PET-MAD-S 1.6 (machine-learned potential) predicts that Cd3Hg2S4Te [Imm2] (-3% biaxial strain in the (100) plane) has a volume per atom of 26.6 Å³ per atom.

SG4 gives cubic perovskite MoBaO3 [Pm-3m, cubic] (-2% uniaxial strain along [111]) a volume per atom of 12.8 Å³ per atom.

DFT-HSE06 predicts that SnLi4SiS6 [Cm, monoclinic] has a volume per atom of 20.9 Å³ per atom.

r²SCAN+SOC gives VNbTa4C3 [P3m1, trigonal] a volume per atom of 13.4 Å³ per atom.

vdW-DF-cx gives Ba2Lu2O5 [P4/mmm] (at 8 GPa) a volume per atom of 15.9 Å³ per atom.

N12 predicts that SnTiLu [P4/nmm, tetragonal] has a volume per atom of 22.3 Å³ per atom.

optB88-vdW predicts that 1T-HfS2 [P-3m1, trigonal] (at 2 GPa) has a volume per atom of 21.2 Å³ per atom.

SCAN+rVV10 predicts that AlGaScN3 [Imm2, orthorhombic] (+0.75% uniaxial strain along [010]) has a volume per atom of 9.7 Å³ per atom.

DFT-r2SCAN gives AgSO4 [P-1, triclinic] (-3% biaxial strain in the (010) plane) a volume per atom of 13.3 Å³ per atom.

DFT-HSE06 predicts that Ga2Al3P3Se3 [Pmm2, orthorhombic] has a volume per atom of 22.5 Å³ per atom.

PET-OMat-S (machine-learned potential) gives SnCdAg2STe3 [Cm, monoclinic] a volume per atom of 32.2 Å³ per atom.

r²SCAN+rVV10 predicts that Zn5MgS4Te2 [Cm, monoclinic] has a volume per atom of 22.6 Å³ per atom.

HISS predicts that SnNi3N [Pm-3m, cubic] (-1.5% biaxial strain in the (111) plane) has a volume per atom of 11.3 Å³ per atom.

DFT-r2SCAN gives B2 RuTi a volume per atom of 14.5 Å³ per atom. As measured, it has a volume of 14.47 Å³/atom (diffraction).

HSE06+D3(BJ) gives Nb4C2SeSTe2 [Cm, monoclinic] (+1% biaxial strain in the (100) plane) a volume per atom of 16.9 Å³ per atom.

SevenNet-0 (machine-learned potential) predicts that CaSrF2Br2 [P-1, triclinic] has a volume per atom of 27.0 Å³ per atom.

DFT-r2SCAN gives AlGaBaSe4 [P4/nbm, tetragonal] (+0.75% biaxial strain in the (001) plane) a volume per atom of 29.7 Å³ per atom.

DFT-HSE06 gives Ag2RbCsTe2 [P-3m1, trigonal] a volume per atom of 36.7 Å³ per atom.

optB88-vdW gives Ni2HfGe2 [I4/mmm] a volume per atom of 15.0 Å³ per atom.

DFT-HSE06 predicts that PdYP [P6_3/mmc, hexagonal] (+1% biaxial strain in the (0001) plane) has a volume per atom of 18.9 Å³ per atom.

DFT-PBEsol predicts that Tl3InP2Bi2 [C2, monoclinic] has a volume per atom of 32.5 Å³ per atom.

r²SCAN+rVV10 predicts that delafossite AgLuO2 [R-3m, rhombohedral] has a volume per atom of 15.4 Å³ per atom.

DFT (LDA) predicts that Mo4HfSc [F-43m, cubic] (at 10 GPa) has a volume per atom of 16.3 Å³ per atom.

DFT-HSE06 predicts that BiNaSe2 [R-3m, rhombohedral] has a volume per atom of 26.9 Å³ per atom.

DFT-PBEsol predicts that Al4NAs2P [I-4, tetragonal] has a volume per atom of 18.3 Å³ per atom.

rVV10 gives Si4GeSn3 [Pmm2, orthorhombic] (-0.8% biaxial strain in the (010) plane) a volume per atom of 26.5 Å³ per atom.

B1WC gives ScInSe2 [P63/mmc] (-2% biaxial strain in the (0001) plane) a volume per atom of 23.6 Å³ per atom.

PBEsol+D3(BJ) predicts that SnZn2SiSb2P2 [P1, triclinic] has a volume per atom of 23.6 Å³ per atom.

MS-B86bl predicts that Zr2WAu [Fm-3m] has a volume per atom of 18.9 Å³ per atom.

PET-OMat-S (machine-learned potential) gives Al2Ga3N5 [R3m, rhombohedral] a volume per atom of 11.3 Å³ per atom.

SevenNet-0 (machine-learned potential) gives Mo2Ta [Cmcm, orthorhombic] a volume per atom of 16.7 Å³ per atom.

DFT-r2SCAN predicts that BiAgF4 [I4_1/amd, tetragonal] (+0.8% biaxial strain in the (001) plane) has a volume per atom of 15.3 Å³ per atom.